Simulation summary

formula	symmetry	system	functional	remark	result	measured
tetragonal In$_{2}$At$_{3}$	I4$_{1}$/amd	-	HSE	-	ΔE$_{f}$ -0.62 eV per atom	-
tetragonal AgTi$_{4}$	I4/mmm	-	HSE	-	ΔE$_{f}$ 0.03 eV per atom	-
TlBiS2	R-3m	at 2 GPa	PET-OMat-S (machine-learned potential)	-	cell volume per atom 26.5 Å^3/atom	TlBiS2 (R-3m) at ambient pressure: volume = 26.59 Å³/atom (295 K, diffraction)
MoPt2-type VPt$_{2}$	-	-2.25% biaxial strain in the (010) plane	r²SCAN	-	lattice parameter a 2.659 Å; b 3.896 Å; cell parameter along the c axis 8.182 Å; density 17.29 g/cm³; mean nearest-neighbour distance 2.659 Å; min. V–1NN distance 2.659 Å	VPt2 (Immm): a = 2.73, b = 3.8, c = 8.323 Å (diffraction, on the paper's own axes)
Y2Zr2Ag	I4/mmm	-	r²SCAN	without LO-TO splitting	highest phonon wavenumber at q = 0 (without LO–TO splitting) 167 cm^-1	-
triclinic AlPS$_{2}$TeSe	P1	1 + 1 superlattice	HSE	-	calculated energy gap 2.01 eV	-
tetragonal VRhZn	P4/nmm	-3% biaxial strain in the (001) plane	vdW-DF3-opt2	doubtful: the average over energy may be far from the value at the Fermi level itself, and can even change the other way	N(E) within ~0.2 eV of E$_{F}$ 0.732 states/eV per atom	-
Ti2CAs	R3m	-	HSE	-	calculated energy gap 0.00 eV	-
SrAgP	P63/mmc	on the lattice of BaAgP	SCAN+rVV10	doubtful: the gap is so narrow that the bands may be crossed or inverted	calculated energy gap 0.11 eV	-
CaGaAsO	P63mc	-	MS-PBEl	-	cell volume per atom 19.5 Å^3/atom	-
tetragonal ordered Mg$_{0.5}$Hg$_{0.5}$Te	P$\bar{4}$m2	-	PET-OMAD-S (machine-learned potential)	-	cell volume per atom 33.9 Å^3/atom	-
α-SnSe	Pnma	-1.6% uniaxial strain along [100]	DFT-LDA	-	elastic strain energy 1.261 meV per atom; σ$_{uniaxial}$ (tensile > 0) -1.016 GPa	-
orthorhombic ordered In$_{0.6}$Al$_{0.4}$P	Imm2	-	GGA-PBEsol	-	incompressibility 75 GPa	-
Fe2Co3Ge	P-3m1	-	r²SCAN	-	N(E) within ~0.2 eV of E$_{F}$ 0.212 states/eV per atom; degree of spin polarisation around E$_{F}$ 39.40 %; max. atomic spin moment m$_{s}$ 3.152 Bohr magnetons	-
trigonal SbO	P$\bar{3}$m1	-	DFT-LDA	-	cell volume per atom 17.0 Å^3/atom	-
rock-salt TaC	Fm-3m	-1% biaxial strain in the (110) plane	LDA (VWN)	-	N(E) within ~0.2 eV of E$_{F}$ 0.313 states/eV per atom; mean Fermi speed 9.428 10⁵ m/s	-
MnCoF6	R-3	-	HSE	not the ground state	cell volume per atom 12.7 Å^3/atom	-
Sn4ZrS4Se6	P3m1	-	r2SCAN+D3(BJ)	-	density 5.204 g/cm³; mean nearest-neighbour distance 2.639 Å; lattice parameter a 3.756 Å; cell parameter along the c axis 30.51 Å; mean bond length between the Zr site and its 6 nearest neighbours 2.633 Å	-
WHfMo2S8	P-6m2	on the lattice of WTiMo2S8	r2SCAN+D3(BJ)	-	N(E) within ~0.4 eV of E$_{F}$ 0.098 states/eV per atom	-
tetragonal RuCo$_{3}$Al$_{4}$	P4/mmm	-	HISS	without LO-TO splitting	highest phonon wavenumber at q = 0 (without LO–TO splitting) 470 cm^-1	-
SnGeSe4	Cmmm	-	r2SCAN+rVV10	-	cell volume per atom 25.4 Å^3/atom	-
InNH2	R3m	-	PBEsol on HSE06 bands+SOC	-	μ$_{e}$,∥c (300 K) 121.9 cm² V⁻¹ s⁻¹	-
orthorhombic Ti$_{2}$IrSi$_{2}$	Immm	-	LAK	-	N(E) within ~0.2 eV of E$_{F}$ 0.741 states/eV per atom	-
monoclinic CuAgIn	Cc	-	MS0	-	cell volume per atom 16.8 Å^3/atom	-